## Mg₃Ga₄Al₂Te₁₂ (space group P1, triclinic)
DFT (r2SCAN) results
V/N: 34.9 Å3/atom

## TiNbMo (space group P3m1, trigonal)
DFT (r2SCAN) results
V/N: 16.7 Å3/atom

## Ti₉Pt₇N₂ (space group Pm-3m, cubic), no spin
DFT (r2SCAN) results
V/N: 14.4 Å3/atom

## Cu₆Mg₄TaAsO₁₂ (space group C2/m, monoclinic)
DFT (r2SCAN) results
V/N: 11.4 Å3/atom

## YHf₅Zr₁₀O₂₉Cl (space group P1, triclinic)
DFT (r2SCAN) results
V/N: 12.3 Å3/atom

## SrCa5Cd2O8 (space group Cmmm)
DFT (r2SCAN) results
V/N: 14.0 Å3/atom

## MgTa2O6 (space group P-31m)
hybrid DFT (HSE06) results
V/N: 11.7 Å3/atom
experiment: MgTa2O6 (P42/mnm): volume = 11.38 Å³/atom (diffraction)

## Sr₂SnSiN₄ (space group P2₁, monoclinic)
HSEsol results
V/N: 14.5 Å3/atom

## LiYGaPN₄ (space group I-4, tetragonal)
DFT (r2SCAN) results
V/N: 10.9 Å3/atom

## HfGeO₃ (space group R-3, rhombohedral)
DFT (r2SCAN) results
V/N: 16.3 Å3/atom

## BiGe₅Se₆ (space group P2₁/m, monoclinic)
rev-vdW-DF2 results
V/N: 24.1 Å3/atom

## RhIrPt (space group P4/nmm)
DFT (r2SCAN) results
V/N: 14.4 Å3/atom

## ZrNbSi (space group P4/nmm, tetragonal)
DFT (r2SCAN) results
V/N: 18.2 Å3/atom

## Zr₂IrAu₂In (space group Amm2, orthorhombic)
DFT-LDA results
V/N: 18.1 Å3/atom

## Al₅GeP₄ (space group I-4, tetragonal)
DFT (PBEsol) results
V/N: 21.1 Å3/atom

## Ra2PO2N2H (space group P212121)
r²SCAN+D4 results
V/N: 15.7 Å3/atom

## Mg₃In₄ (space group R-3, rhombohedral)
r²SCAN+rVV10 results
V/N: 23.2 Å3/atom

## Zn₄GaAl₅Se₁₂ (space group P1, triclinic)
r²SCAN+rVV10 results
V/N: 24.5 Å3/atom

## Zr2Re7N14 (space group Cmcm)
DFT (r2SCAN) results
V/N: 11.5 Å3/atom

## CsRu₆Al₄As₂ (space group P4/mmm, tetragonal)
DFT (r2SCAN) results
V/N: 17.8 Å3/atom

## Ca3V2O8 (space group R-3c)
DFT (r2SCAN) results
V/N: 13.3 Å3/atom

## Tl₃V₅O₁₄ (space group P31m, trigonal)
r²SCAN+U+rVV10 results
V/N: 14.7 Å3/atom
experiment: volume = 15.29 Å³/atom (296 K, diffraction)

## MgSnO₂(OH)₂ (space group P2₁/c, monoclinic)
r²SCAN+rVV10 results
V/N: 9.2 Å3/atom

## Cu2ZnSiTe4 (space group I-4)
r²SCAN+rVV10 results
V/N: 26.2 Å3/atom

## WOs₃ (space group Pmmn, orthorhombic)
DFT (r2SCAN) results
V/N: 14.5 Å3/atom

## Be2GeTe4 (space group P-42c)
r²SCAN+rVV10 results
V/N: 26.5 Å3/atom

## Pr8CoV3O16(AsO4)4 (space group Cm)
DFT (r2SCAN) results
V/N: 14.7 Å3/atom

## Hg₂CdS₃ (space group Cc, monoclinic)
r²SCAN+rVV10 results
V/N: 25.4 Å3/atom

## Ca₃SnTe₄ (space group I4/mmm, tetragonal)
r²SCAN+rVV10 results
V/N: 32.1 Å3/atom

## AgIn₂AlSb₂Te₂ (space group P-4m2, tetragonal)
r²SCAN+rVV10 results
V/N: 32.6 Å3/atom

## W₃Mo (space group Fm-3m, cubic)
DFT (r2SCAN) results
V/N: 15.8 Å3/atom

## LiSbO₃ (space group C2/m, monoclinic)
DFT (r2SCAN) results
V/N: 11.6 Å3/atom
experiment: LiSbO3 (Pnna): volume = 10.78 Å³/atom (diffraction)